First-principles data

According to PBEsol+D4, BrCl (space group Cmcm) (remark: doubtful: it relaxed to a cell whose proportions differ from the given one's by over 8%) has a volume of 27.4 Å³ per atom. According to DSH, chalcopyrite MgSiP2 has a calculated minimum direct band gap of 2.202 eV. Experiment gives MgSiP2 (I-42d) a band gap of 2.34 eV (chalcopyrite, UV-vis-NIR transmittance). At the PET-MAD-S 1.6 (machine-learned potential) level, Pd3PtTe4 (space group C2/m) shows a VRH shear modulus G of 11.69 GPa, an E_Hill of 33.65 GPa, a frequency of the highest optical mode at Γ in the computed cell of 153.5 cm^-1, a mixing energy relative to PdTe and PtTe in the P63/mmc structure of -7.719 meV atom⁻¹, a VRH Poisson's ratio of 0.440 and a longitudinal sound velocity vl (polycrystalline) of 3.360 km s⁻¹. According to HSE06 hybrid DFT, LiBF4 (space group Cmcm) has a volume of 11.2 Å³ per atom. In experiments on LiBF4 (P3121), the volume is 12.67 Å³/atom (200 K, diffraction). At the HSE12 level, Sr2BiCl (space group R-3m) shows a calculated minimum direct band gap of 1.339 eV and a harmonic average of the effective mass of holes over crystal directions of 0.416 m_e. According to HSE06 hybrid DFT, Ag2InBSe4 (space group I-4) has a calculated minimum direct band gap of 1.632 eV. At the r2SCANh level, CaGe3S4 (space group Pm) (under biaxial strain of -1.2% in the (010) plane) shows a calculated VBM–CBM gap of 1.04 eV. According to DFT (PBEsol), ordered Hg0.75Zn0.25S0.5Te0.5 (space group Pmm2) (under biaxial strain of +2.4% in the (001) plane) has a lowest optical phonon frequency at Γ (imaginary shown as negative) of 14.53 cm^-1. At the rev-vdW-DF2 level, MgTe (space group R-3m) (-2% uniaxial strain parallel to [11-20]) shows a volume of 32.8 Å³ per atom. When unstrained MgTe (P63mc) is measured, the volume is 33.00 Å³/atom (diffraction). At the DFT (PBEsol) level, NbZn2Ga (space group P4/mmm) (-1.5% uniaxial strain parallel to [100]) shows a calculated VBM–CBM gap of 0.00 eV. According to DFT-LDA, In4AlPAs4 (space group R3m) has a volume of 25.9 Å³ per atom. According to MACE-MPA-0 (machine-learned potential), LaInGe2 (space group P-3m1) has a VRH shear modulus G of 19.12 GPa, an E_Hill of 51.68 GPa, a c11 of 86.80 GPa, a c12 of 53.14 GPa, a c13 of 38.76 GPa and a c33 of 88.21 GPa.